Simulation summary

- HfWS2Te2 [P3m1, #156]: rVV10 (remark: without LO-TO splitting) highest phonon wavenumber at q = 0 (without LO–TO splitting) 306 1/cm
- RbBaSrO6I [R3, #146]: r²SCAN (remark: without LO-TO splitting) highest phonon wavenumber at q = 0 (without LO–TO splitting) 696 1/cm
- AgCuCdSiSe4 [I-4, #82], [110] axis strained by +3.6%, remaining dimensions unchanged: r²SCAN (remark: without LO-TO splitting) highest phonon wavenumber at q = 0 (without LO–TO splitting) 383 1/cm
- Al2NP [P3m1, #156], 5 GPa: r²SCAN (remark: without LO-TO splitting) highest phonon wavenumber at q = 0 (without LO–TO splitting) 691 1/cm
- InAl3N3As [P3m1, #156]: PET-OMAD-S (machine-learned potential) (remark: without LO-TO splitting) highest phonon wavenumber at q = 0 (without LO–TO splitting) 696 1/cm
- α-quartz SiO2: HSE (remark: without LO-TO splitting) highest phonon wavenumber at q = 0 (without LO–TO splitting) 1182 1/cm [lab value: highest zone-centre phonon 1157 cm⁻¹ (1.5 K, infrared reflectivity fit)]
- Zn4SeS2Te [Cm]: HSE (remark: without LO-TO splitting) highest phonon wavenumber at q = 0 (without LO–TO splitting) 295 1/cm
- Cd4Hg2STe5 [P3m1, #156], under biaxial strain of -2% in the (0001) plane: Stillinger-Weber (force field) (remark: without LO-TO splitting) highest phonon wavenumber at q = 0 (without LO–TO splitting) 321 1/cm
- V2NbSb [Ama2]: SevenNet-0 (machine-learned potential) (remark: without LO-TO splitting) highest phonon wavenumber at q = 0 (without LO–TO splitting) 213 1/cm
- K2LiAlH6 [Fm-3m], at 3 GPa: GGA-PBEsol (remark: without LO-TO splitting) highest phonon wavenumber at q = 0 (without LO–TO splitting) 1550 1/cm
- Bi2Se2Te [Immm, #71]: GGA-PBEsol (remark: without LO-TO splitting) highest phonon wavenumber at q = 0 (without LO–TO splitting) 143 1/cm [lab value: Bi2Se2Te (rhombohedral tetradymite-type, R-3m): highest zone-centre phonon 159 cm⁻¹ (300 K, polarised micro-Raman)]
- ZnWN2 [P6_3mc, #186]: PET-OMat-S (machine-learned potential) (remark: without LO-TO splitting) highest phonon wavenumber at q = 0 (without LO–TO splitting) 856 1/cm
- LiCo2GaO4 [I-42m, #121]: HSE (remark: not the ground state; without LO-TO splitting) highest phonon wavenumber at q = 0 (without LO–TO splitting) 655 1/cm
- CuCd2InSe4 [Cm, #8]: PET-OMat-S (machine-learned potential) (remark: without LO-TO splitting) highest phonon wavenumber at q = 0 (without LO–TO splitting) 192 1/cm
- Al4AuCu [I422]: PET-MAD-S 1.6 (machine-learned potential) (remark: without LO-TO splitting) highest phonon wavenumber at q = 0 (without LO–TO splitting) 310 1/cm
- NiAgIn [Imma, #74]: SevenNet-0 (machine-learned potential) (remark: without LO-TO splitting) highest phonon wavenumber at q = 0 (without LO–TO splitting) 243 1/cm